r2SCAN predicts that In3ZnCo8Mn4 (Pm-3m) (-1% biaxial strain in the (110) plane) has a calculated E_g of 0.00 eV.
MACE-MPA-0 (machine-learned potential) gives Ti2P2O9 (P21/c) (-1.6% uniaxial strain along [010]) a volume of 16.0 Å³ per atom. In the lab, unstrained Ti2P2O9 (P-1) shows a volume of 14.88 Å³/atom (diffraction).
r2SCAN predicts that InNi2La (Pmma) has a formation energy per atom of -0.44 eV per atom.
LDA predicts that CoNi2Hg (P4/mmm) has a calculated E_g of 0.00 eV.
HSE06 gives In3Cr2Hf3 (Immm) (spins alternating (001) planes) a net magnetic moment μ of 0.00 μ_B/atom.
r2SCAN+D3(BJ) gives MgAl2Nb6C3 (Cm) (Cm order with 33% unlike pairs) a volume of 14.8 Å³ per atom.
PBEsol predicts that Pd4Zr2HfAs4 (Pm) (+2.25% uniaxial strain along [001]) has an E_strain of 4.812 meV/atom and a σ_uniaxial (tensile > 0) of 3.853 GPa.
PBEsol gives IrLa2Ba (R-3m) (on the lattice of BaLa2Co) a single-crystal elastic constant C13 of 14.61 GPa, a single-crystal elastic constant C33 of 43.95 GPa, a single-crystal elastic constant C44 of 6.19 GPa, a Voigt-Reuss-Hill Poisson ratio ν_VRH of 0.334, a polycrystalline P-wave velocity of 2.375 km/s and a polycrystalline transverse sound velocity of 1.187 km/s.
r2SCAN gives AgAlF6 (R-3) a volume of 11.7 Å³ per atom.
LDA predicts that Sn2CdPbTeSe3 (C2) (remark: doubtful: it includes the strain energy of another functional's geometry) has a total energy with respect to the Pmmm-ordered phase of 0.372 meV/atom.
GW (G₀W₀@HSE06) gives ScOCl (Pmmn) a calculated E_g of 7.67 eV.
r2SCAN gives Na2LuScTe4 (P2/m) a shear modulus (VRH average) of 22.38 GPa, a Hill Young's modulus E_H of 55.25 GPa, a Voigt-Reuss-Hill Poisson ratio ν_VRH of 0.234, a polycrystalline P-wave velocity of 3.455 km/s and a polycrystalline transverse sound velocity of 2.035 km/s.